DFT results

Calculations on Mg₃ZnO₄ [Pmmm, No. 47] with PBE+D3(BJ) yield a hole mass (harmonic mean over directions) of 1.443 m_e. With DFT (PBEsol), we obtain for Si₂CGe [Cm, No. 8] a volume of 15.0 Å³/atom. Calculations on TiTaRu₂ [P4/mmm, No. 123] with DFT (PBEsol) yield a bulk modulus of 252 GPa. With HSE06 hybrid DFT, we obtain for sodium ferrate [Cmcm, No. 63] a computed band gap of 2.86 eV. With PET-OMat-S (machine-learned potential), we obtain for CoPdSi₂ [P2₁, No. 4] a shear modulus (Hill average) of 52.82 GPa and a Young's modulus (Hill average) of 144.5 GPa. Calculations on BaSrHf₂O₆ [Fm3̄m, No. 225] with WC yield a volume of 14.2 Å³/atom. With PET-OMat-S (machine-learned potential), we obtain for SnSi₁₁ [C222, No. 21] a volume of 16.5 Å³/atom. With PET-OMAD-S (machine-learned potential), we obtain for HfZr₃WC₅ [R3m, No. 160] an elastic constant C44 of 193.6 GPa, a Poisson's ratio (Hill average) of 0.224, a longitudinal speed of sound in a polycrystal of 6.973 km/s, a transverse speed of sound in a polycrystal of 4.159 km/s and an elastic Debye temperature of 598.6 K. Calculations on LaCu₂InO₄ [C2/m, No. 12] (under biaxial strain of +2% in the (001) plane, other dimensions fixed) with DFT (PBE) yield a lowest optical phonon at the zone centre (negative if imaginary) of 71.75 cm⁻¹. With PW91, we obtain for SrAl₂ZrO₆ [P4/mmm, No. 123] an electron effective mass of 0.62 m_e. With DFT (PBEsol), we obtain for Li₂TaNbO₆ [C2, No. 5] (-2% strain applied along the [010] axis) a lattice constant a of 5.078 Å, a lattice constant b of 9.403 Å, a lattice constant c of 5.051 Å, a density of 5.434 g/cm³, a mean distance to the nearest neighbour of 1.983 Å and a shortest distance from Nb to its first shell of neighbours of 1.957 Å. Calculations on Pd₄AuAgSn₄ [Pm, No. 6] with DFT-LDA yield a volume of 18.6 Å³/atom. Calculations on NiO [P4/nmm] with rVV10 yield a bulk modulus of 87 GPa. When NiO (Fm-3m) is measured, the bulk modulus is 199 GPa (powder, high-pressure X-ray diffraction). With PBE+D3, we obtain for MgHgI4 [P-4m2] an electron effective mass of 0.35 m_e. Calculations on KCuVN₂ [P4̄m2, No. 115] (-0.5% biaxial strain parallel to (001)) with SevenNet-0 (machine-learned potential) yield a volume of 15.1 Å³/atom. With DFT (PBEsol), we obtain for YInGa₄Al₂N₈ [Pm, No. 6] (+2.4% strain applied along the [100] axis) a longest distance from Y to its first shell of neighbours of 2.229 Å and a mean transverse strain of -0.689 %.